{"formula": "cubic RhTe2", "sg": "Pa-3", "case": "(100) facet, slab: large", "xc": "RPBE", "OH adsorption energy using the revised PBE functional of Hammer, Hansen and Nørskov [eV]": 0.83, "OOH adsorption energy using the revised PBE functional of Hammer, Hansen and Nørskov [eV]": 3.98, "E_ads(OH) − E_ads(OOH) (RPBE) [eV]": -3.14}
{"formula": "monoclinic RhGe", "sg": "P21/c", "measured": "RhGe (Pnma): density 9.7 g/cm³ (experimental, not X-ray)", "xc": "r2SCAN", "mass density [g/cm^3]": 9.66, "formation energy ΔE_cp relative to the most competing phases [meV per atom]": 101, "cohesive energy (E_coh) [eV per atom]": 5.12, "Fermi-level density of states [per eV per atom]": 0.20}
{"formula": "YOF", "sg": "Pnma", "xc": "r2SCAN", "shear modulus G [GPa]": 48, "elastic modulus [GPa]": 130}
{"formula": "hexagonal Ni2P", "measured": "volume 11.17 Å³/atom (diffraction)", "xc": "r2SCAN+rVV10", "cell volume per atom [Å³ per atom]": 10.8}
{"formula": "TiZnGa2", "sg": "P4/mmm", "case": "(212) surface", "xc": "r2SCAN", "surface energy σ [J/m^2]": 1.41}
{"formula": "SrMgPI", "sg": "P3m1", "case": "(0001) surface", "xc": "r2SCAN", "surface energy σ [J/m^2]": 0.36}
{"formula": "Ga4TeSe3", "sg": "P3m1", "xc": "the study of doping limits (r2SCAN+rVV10, against HSE06's band edges)", "p-type Fermi-level pinning energy above the valence-band maximum [eV]": -0.76}
{"formula": "rhombohedral GaInO3", "sg": "R3c", "xc": "r2SCAN", "remark": "without LO-TO splitting", "highest phonon wavenumber at q = 0 (without LO–TO splitting) [cm⁻¹]": 657}
{"formula": "rhombohedral Sc2O3", "sg": "R-3c", "measured": "Sc2O3 (Ia-3): band gap 5.7 eV; Sc2O3 (cubic, Ia-3): density 3.86 g/cm³ (293 K)", "xc": "PBE0", "calculated smallest direct gap [eV]": 6.96, "mass density [g/cm^3]": 3.94, "formation energy ΔE_cp relative to the most competing phases [meV per atom]": 40}
{"formula": "monoclinic ScCsTeSe", "sg": "C2/c", "xc": "r2SCAN+rVV10", "enthalpy of formation [eV per atom]": -1.58}
{"formula": "tetragonal VCuLi2S4", "sg": "I-42m", "case": "neutral Cu monovacancy", "xc": "r2SCAN", "ΔM_tot per vacancy [Bohr magnetons]": 0.29}
{"formula": "Ag48In15P", "sg": "P-6m2", "xc": "r2SCAN", "bulk modulus [GPa]": 93}
{"formula": "tetragonal In2MgSe4", "sg": "I-4", "xc": "HSE06", "p-type Fermi surface complexity factor calculated with the HSE06 hybrid functional": 2.1, "m_h* in the lightest direction (HSE06) [m₀]": 0.97, "HSE06 hole effective mass along the heaviest direction [m₀]": 1.03, "smallest HSE06 direct gap between the top two valence bands near the band edge [eV]": 0.00, "assured HSE06 complexity factor for holes": 2.1, "assured DOS mass m_d* for holes from HSE06 [m₀]": 1.61}
{"formula": "orthorhombic BiLaO3", "sg": "Pnma", "xc": "HSE06", "total magnetic moment per atom [μ_B/atom]": 0.00}
{"formula": "Ba3O(TeO3)2", "sg": "P2/c", "xc": "r2SCAN", "total magnetic moment per atom [μ_B/atom]": 0.00}
{"formula": "monoclinic PaLi3S4", "sg": "P2/c", "xc": "r2SCAN", "enthalpy of formation [eV per atom]": -1.70}
{"formula": "trigonal Mo4OsHfCa18O36", "sg": "P-3", "xc": "r2SCAN", "cell volume per atom [Å³ per atom]": 14.0}
{"formula": "orthorhombic In4PtCa", "sg": "Cmcm", "xc": "r2SCAN", "cell volume per atom [Å³ per atom]": 23.6}
{"formula": "Sr3Ga3TaSi2O14", "sg": "P321", "measured": "volume 13.15 Å³/atom (diffraction)", "xc": "HSE06", "cell volume per atom [Å³ per atom]": 13.3}
{"formula": "V6TcRh", "sg": "I4/mmm", "case": "(114) surface", "xc": "r2SCAN", "workfunction [eV]": 4.69}
{"formula": "rhombohedral TaTiN3", "sg": "R3c", "case": "(11-20) facet", "xc": "r2SCAN", "surface energy σ [J/m^2]": 1.69}
{"formula": "Ga2S3", "sg": "I-4", "xc": "r2SCAN+rVV10", "smallest splitting between the lowest and next conduction bands near the conduction band minimum [eV]": 0.74, "smallest principal value of the conduction-band effective mass tensor [m₀]": 0.31, "effective electron mass m_n* in the direction of largest mass [m₀]": 0.32, "energy separation between the CBM and the opposite-spin conduction band edge [eV]": 0.00, "vertical energy gap from the conduction band edge to the next band up [eV]": 0.93, "smallest separation ΔE_min to the next band for near-edge hole states [eV]": 0.00}
{"formula": "monoclinic Cu2ZrScAs3", "sg": "P21/m", "xc": "r2SCAN", "shear modulus G [GPa]": 48, "elastic modulus [GPa]": 126}
{"formula": "tetragonal K2SeS4", "sg": "P-4", "xc": "HSE06+D3", "total magnetic moment per atom [μ_B/atom]": 0.00}
{"formula": "PbPtTeO6", "sg": "P-31c", "xc": "r2SCAN", "bulk modulus [GPa]": 111}
{"formula": "Cu(NO3)2", "sg": "R-3", "case": "(3-2-12) surface", "xc": "r2SCAN+U+rVV10", "remark": "may be polar", "surface energy σ [J/m^2]": 0.38}
{"formula": "triclinic Sn3CdAg7GdTe4Se8", "sg": "P1", "xc": "r2SCAN", "mass density [g/cm^3]": 5.92, "formation energy ΔE_cp relative to the most competing phases [meV per atom]": 70, "cohesive energy (E_coh) [eV per atom]": 3.09}
{"formula": "monoclinic Bi4Ba11Te5", "sg": "Cc", "case": "(010) facet", "xc": "r2SCAN+rVV10", "surface energy σ [J/m^2]": 0.62}
{"formula": "monoclinic Ga2MgI8", "sg": "C2/m", "xc": "r2SCAN+rVV10", "shear modulus G [GPa]": 6, "elastic modulus [GPa]": 15}
{"formula": "rhombohedral Lu2C", "sg": "R-3m", "xc": "r2SCAN+D4", "enthalpy of formation [eV per atom]": -0.49}
{"formula": "rhombohedral LiNaSiB3", "sg": "R-3m", "xc": "HSE06", "calculated smallest direct gap [eV]": 2.16}
{"formula": "monoclinic AuCu2O3", "sg": "P2/m", "xc": "r2SCAN", "remark": "the magnetic order is undecided", "maximum local magnetic moment [Bohr magnetons]": 0.58, "spontaneous magnetization [T]": 0.15, "absolute spin polarisation at the Fermi level [%]": 7}